{"compound": "thallium copper selenide (TlCu3Se2)", "space_group": "C2/m, no. 12", "method": "HSE06", "theoretical band gap [eV]": 0.76}
{"compound": "cesium silver chloride (Cs2AgCl4)", "space_group": "Cmmm, no. 65", "method": "HSE06", "theoretical band gap [eV]": 0.62}
{"compound": "Sr-Ca-Bi compound SrCa2Bi2", "space_group": "P-3m1, no. 164", "method": "PBE", "theoretical band gap [eV]": 0.87}
{"compound": "LiAlTe2", "space_group": "I-42d", "method": "DD-r2SCANH with spin-orbit coupling", "theoretical band gap [eV]": 3.36}
{"compound": "sodium molybdenum rhodium arsenide (Na3MoRh2As3)", "space_group": "P2_1/m, no. 11", "method": "PBEsol", "theoretical band gap [eV]": 0.00}
{"compound": "CaPuF6", "space_group": "Amm2", "method": "r2SCAN", "theoretical band gap [eV]": 1.38}
{"compound": "thallium palladium selenide (Tl2PdSe2)", "space_group": "Immm, no. 71", "method": "HSE06", "theoretical band gap [eV]": 0.08}
{"compound": "copper(I) vanadate", "space_group": "I-42m, no. 121", "method": "DD-r2SCANH with spin-orbit coupling", "theoretical band gap [eV]": 1.32, "measured": "optical gap = 1.17 eV (roughly, at an unstated temperature, by diffuse reflectance, on a powder)"}
{"compound": "BaCu2S2", "space_group": "I4/mmm", "method": "HSE06", "theoretical band gap [eV]": 1.42, "measured": "BaCu2S2 (phase not stated): band gap = 2.3 eV"}
{"compound": "Hf2O(BO3)2", "space_group": "Immm, no. 71", "method": "PBE", "theoretical band gap [eV]": 3.04}
{"compound": "dicalcium magnesium disilicate", "space_group": "P-1, no. 2", "method": "HSE06", "theoretical band gap [eV]": 6.69, "measured": "Ca2MgSi2O7 (P-421m): optical gap = 7.0 eV (roughly, between 10 K and room temperature, from the excitation spectra of Eu²⁺)"}
{"compound": "iron copper beryllium silicide (Fe4Cu2Be9Si3)", "space_group": "C2, no. 5", "method": "HSE06", "theoretical band gap [eV]": 0.00}
{"compound": "CaMg2N2", "space_group": "P-3m1", "method": "an optimally tuned hybrid", "theoretical band gap [eV]": 3.62, "measured": "band gap = 3.25 eV (powder, optical reflectance)"}
{"compound": "lithium barium bromide (LiBaBr3)", "space_group": "Pnma, no. 62", "method": "HSEsol", "theoretical band gap [eV]": 5.92}
{"compound": "Li-Ba-Pt compound Li14Ba2Pt3", "space_group": "R32, no. 155", "system": "treated as non-magnetic", "method": "r2SCAN", "theoretical band gap [eV]": 0.00}
{"compound": "KNaAu2O4", "space_group": "Pmmm", "method": "HSE06", "theoretical band gap [eV]": 2.81}
{"compound": "strontium perchlorate", "space_group": "C2/m, no. 12", "method": "r2SCAN", "theoretical band gap [eV]": 6.51}
{"compound": "cesium germanium bromide", "space_group": "Pmn2_1, no. 31", "method": "HSE06", "theoretical band gap [eV]": 4.19}
{"compound": "barium carbonate", "space_group": "Fm-3m, no. 225", "method": "HSE06", "theoretical band gap [eV]": 5.88}
{"compound": "tantalum pentoxide", "space_group": "I4_1/amd, no. 141", "method": "HSE06", "theoretical band gap [eV]": 3.80, "measured": "Ta2O5 (phase not stated): band gap = 4.0 eV (n-type)"}
{"compound": "K3Cu2AgP2", "space_group": "C2/m", "method": "r2SCAN", "theoretical band gap [eV]": 1.42}
{"compound": "copper hafnium oxide (Cu4Hf3O8)", "space_group": "R-3m, no. 166", "method": "HSE06", "theoretical band gap [eV]": 3.23}
{"compound": "copper beryllium sulfide (CuBe3S4)", "space_group": "P-4m2, no. 115", "method": "r2SCANh", "theoretical band gap [eV]": 0.00}
{"compound": "lithium copper manganese selenide (LiCuMnSe2)", "space_group": "P2_1/m, no. 11", "method": "r2SCAN", "theoretical band gap [eV]": 1.41}
{"compound": "barium hexafluorosilicate", "space_group": "R-3m, no. 166", "method": "HSE06", "theoretical band gap [eV]": 10.04}
{"compound": "potassium magnesium hafnium sulfide (K2MgHfS4)", "space_group": "P2/m, no. 10", "method": "HSE06", "theoretical band gap [eV]": 2.31}
{"compound": "tantalum rhenium nickel carbide (Ta9Re2Ni2C7)", "space_group": "I4/mmm, no. 139", "method": "r2SCAN", "theoretical band gap [eV]": 0.00}
{"compound": "barium orthotitanate", "space_group": "Fddd, no. 70", "method": "an optimally tuned hybrid with spin-orbit coupling", "theoretical band gap [eV]": 6.03}
{"compound": "rubidium lithium aluminum fluoride (Rb2LiAlF6)", "space_group": "Fm-3m, no. 225", "method": "PBE0", "theoretical band gap [eV]": 10.53}
{"compound": "Li2ZnSiO4", "space_group": "Pmn21", "method": "evGW0", "theoretical band gap [eV]": 7.29}
{"compound": "barite-type calcium sulfate", "space_group": "Pnma, no. 62", "method": "HSE06", "theoretical band gap [eV]": 8.15}
{"compound": "lithium hafnium iodide (Li2HfI6)", "space_group": "R3, no. 146", "method": "HSE06", "theoretical band gap [eV]": 3.01}